Simulation summary

| crystal | space group | system | expt. | theory | remark | result |
|---|---|---|---|---|---|---|
| face-centered cubic Ti | - | - | Ti (P63/mmc): Poisson's ratio = 0.32 (polycrystal, 295 K), transverse speed of sound = 3125 m/s, or 3.125 km/s (298 K), Debye temperature = 420 K (compiled low-temperature limit); Ti (hcp, P63/mmc): longitudinal speed of sound = 6260 m/s | PBE | - | single-crystal elastic constant C44 58.42 GPa; Poisson's ratio (Voigt–Reuss–Hill average) 0.342; longitudinal acoustic velocity (polycrystalline average) 5.863 km s⁻¹; S-wave velocity of the polycrystalline material 2.871 km s⁻¹; elastic-constant Debye temperature TD 371.0 K |
| ordered Ta0.125Nb0.875N | Pmm2 | +4.5% uniaxial deformation along [010], cell otherwise fixed | - | r²SCAN | - | average distance from each atom to its closest neighbor 2.245 Å; shortest center-to-vertex distance in the Ta coordination polyhedron 2.231 Å; longest Ta bond length in the first coordination shell 2.241 Å |
| CdZnS2 | P3m1 | - | - | r²SCAN | - | average volume per atom 22 A^3/atom |
| Sc2CoFeO6 | R3 | - | - | RPBE | doubtful: it includes the strain energy of another functional's geometry | formation enthalpy -2.1 eV per atom |